{"compound": "ordered AlAs0.5Sb0.5", "space_group": "P-4m2", "system": "+2% biaxial strain in the (001) plane", "method": "PET-OMat-S (machine-learned potential)", "remark": "without LO-TO splitting", "top zone-centre optical mode [cm^-1]": 336}
{"compound": "zincblende GaSb", "system": "-0.75% biaxial strain in the (110) plane", "method": "LAK", "mean atomic volume [Å^3/atom]": 30.3}
{"compound": "RuIrAgMo", "space_group": "P3m1", "method": "r²SCAN", "ΔH_f [eV/atom]": 0.19}
{"compound": "WMoGeSi", "space_group": "Pmm2", "method": "r²SCAN+SOC", "mean atomic volume [Å^3/atom]": 15.3}
{"compound": "zinc-blende GaP", "space_group": "F-43m", "system": "at 4 GPa", "method": "MS2", "hole effective mass m_h* harmonically averaged over directions [m₀]": 0.244, "lab value": "GaP (F-43m) at ambient pressure: hole mass 0.67 m_e (300 K)"}
{"compound": "rocksalt NbC", "system": "+1.2% uniaxial strain along [110]", "method": "r²SCAN", "remark": "without LO-TO splitting", "top zone-centre optical mode [cm^-1]": 518, "lab value": "unstrained NbC (Fm-3m): zone-centre TO phonon 17 THz (zone-centre optical mode, TO and LO not distinguished)"}
{"compound": "zincblende AlAs", "space_group": "F-43m", "system": "+0.75% biaxial strain in the (110) plane", "method": "r²SCAN+D3(BJ)", "lowest zone-center optical phonon frequency (negative if imaginary) [cm^-1]": 358.4}
{"compound": "Li2CN2", "space_group": "I4/mmm", "system": "+1.5% biaxial strain in the (001) plane", "method": "PBEsol", "v_L (polycrystal) [km s⁻¹]": 6.735, "polycrystalline shear wave velocity [km s⁻¹]": 3.175, "Debye temperature from elastic constants [K]": 466.3}
{"compound": "CdAs2", "space_group": "I4122", "system": "at 0.5 GPa", "method": "PBEsol", "computed direct gap E_g,dir [eV]": 0.816}
{"compound": "L12 TaCo3", "space_group": "Pm-3m", "system": "+2% uniaxial strain along [001]", "method": "PBEsol", "near-Fermi-level density of states (DOS, window half-width ≈ 0.2 eV) [states/eV per atom]": 0.996, "⟨v_F⟩ [10⁵ m/s]": 2.512, "directionally averaged bare plasma frequency [eV]": 4.367, "ab-plane unscreened plasma frequency [eV]": 4.359, "bare c-axis plasma frequency ω_p,c [eV]": 4.383, "(ρλ)_avg over directions [10⁻¹⁶ Ω m²]": 9.367}
{"compound": "NbVB", "space_group": "P3m1", "method": "r²SCAN", "mean atomic volume [Å^3/atom]": 13.1}
{"compound": "AlB2-type ScB2", "system": "at 3 GPa", "method": "PBEsol", "a [Å]": 3.112, "c-axis lattice parameter [Å]": 3.464, "density [g/cm³]": 3.805, "average nearest-neighbor distance [Å]": 2.030, "minimum first-shell distance around B [Å]": 1.797, "longest B–neighbour distance in the first coordination sphere [Å]": 1.797, "lab value": "ScB2 (hexagonal, P6/mmm) at ambient pressure: a = 3.146, c = 3.518 Å, density 3.67 g/cm³"}
{"compound": "zinc-blende CdTe", "space_group": "F-43m", "system": "-3% uniaxial strain along [111], other dimensions held", "method": "GW (G0W0@PBE)", "computed direct gap E_g,dir [eV]": 1.389, "lab value": "unstrained CdTe (F-43m): band gap 1.45 eV (298 K)"}
{"compound": "VWCP", "space_group": "R3m", "method": "PET-MAD-S 1.6 (machine-learned potential)", "mean atomic volume [Å^3/atom]": 12.0}
{"compound": "MAX-phase Ti2AlN", "system": "-1.2% biaxial strain in the (0001) plane", "method": "r²SCAN", "mean atomic volume [Å^3/atom]": 12.8}
{"compound": "Ni2ZrSi2", "space_group": "I4/mmm", "method": "r²SCAN", "mean atomic volume [Å^3/atom]": 13.6, "lab value": "volume 13.61 Å³/atom (diffraction)"}
{"compound": "antifluorite Li2Te", "method": "WC", "mean atomic volume [Å^3/atom]": 23.0, "lab value": "volume 22.93 Å³/atom (diffraction)"}
{"compound": "zinc-blende GaAs", "space_group": "F-43m", "method": "LDA", "mean atomic volume [Å^3/atom]": 22.1, "lab value": "volume 22.59 Å³/atom (diffraction)"}
{"compound": "Li", "space_group": "Im-3m", "method": "PBE", "elastic stiffness constant C44 [GPa]": 10.85, "Voigt-Reuss-Hill Poisson ratio ν_VRH": 0.358, "lab value": "C44 8.78 GPa (bcc, single crystal, 298 K), Poisson's ratio 0.359 (bcc)"}
{"compound": "zincblende BP", "space_group": "F-43m", "system": "+0.75% uniaxial strain along [111]", "method": "HSE06@PBE", "computed bandgap energy [eV]": 1.95, "lab value": "unstrained BP (F-43m): band gap 2.1 eV"}
{"compound": "TiNb2B6", "space_group": "R-3m", "method": "PBEsol", "Debye temperature from elastic constants [K]": 990.3}
{"compound": "wurtzite SiC", "method": "PBEsol", "a [Å]": 3.075, "c-axis lattice parameter [Å]": 5.047, "density [g/cm³]": 3.221, "average nearest-neighbor distance [Å]": 1.883, "minimum first-shell distance around Si [Å]": 1.883, "longest Si–neighbour distance in the first coordination sphere [Å]": 1.897, "lab value": "a = 3.076, c = 5.048 Å (wurtzite, 298 K), density 3.2 g/cm³ (2H wurtzite, single crystal, X-ray density, X-ray diffraction)"}
{"compound": "Ga2Cu", "space_group": "P-3m1", "method": "r²SCAN", "mean atomic volume [Å^3/atom]": 14.9, "lab value": "Ga2Cu (P4/mmm): volume 15.59 Å³/atom (diffraction)"}
{"compound": "PtCu2", "space_group": "I4/mmm", "method": "PW91", "remark": "doubtful: it includes the strain energy of another functional's geometry", "ΔH_f [eV/atom]": -0.10}